First-principles data

crystal & space group & case & experimental value & theory & remark & result \\
\hline
α-B$_6$O & - & - & - & LAK & doubtful & direction-averaged hole mass m$_h$ (harmonic mean) 0.514 m_e \\
double perovskite Ba$_2$MgWO$_6$ & Fm-3m, No. 225 & - & - & DFT (r2SCAN) & doubtful & direction-averaged hole mass m$_h$ (harmonic mean) 1.693 m_e \\
Li2O & Fm-3m & at 10 GPa & Li2O (Fm-3m) at ambient pressure: Young's modulus = 140 GPa (ceramic), C11 = 202 GPa (300 K, inelastic neutron scattering), C12 = 25 GPa & DFT (LDA) & - & direction-averaged hole mass m$_h$ (harmonic mean) 1.313 m_e; VRH shear modulus G 94.32 GPa; VRH Young's modulus 228.5 GPa; stiffness matrix element C11 277.3 GPa; stiffness matrix element C12 59.42 GPa \\
HfNiGe & F-43m & -3.6% biaxial strain in the (001) plane, other dimensions held & - & WC & - & direction-averaged hole mass m$_h$ (harmonic mean) 0.537 m_e; energy difference ΔE with respect to the unstrained lattice 55.38 meV/atom; half-trace of the in-plane stress tensor (compression negative) -16.31 GPa \\
Cs2KLa3S6 & C2/m & - & - & DFT-PBEsol & doubtful & direction-averaged hole mass m$_h$ (harmonic mean) 0.758 m_e \\
ordered Sc$_{0.5}$In$_{0.5}$N & R3m, No. 160 & 5 GPa & - & DFT-PBEsol & - & direction-averaged hole mass m$_h$ (harmonic mean) 0.957 m_e \\
KLiTe & P4/nmm, No. 129 & - & - & rev-vdW-DF2 & doubtful & direction-averaged hole mass m$_h$ (harmonic mean) 0.620 m_e \\
zinc-blende BN & - & - & - & DFT-PBE & - & direction-averaged hole mass m$_h$ (harmonic mean) 0.502 m_e \\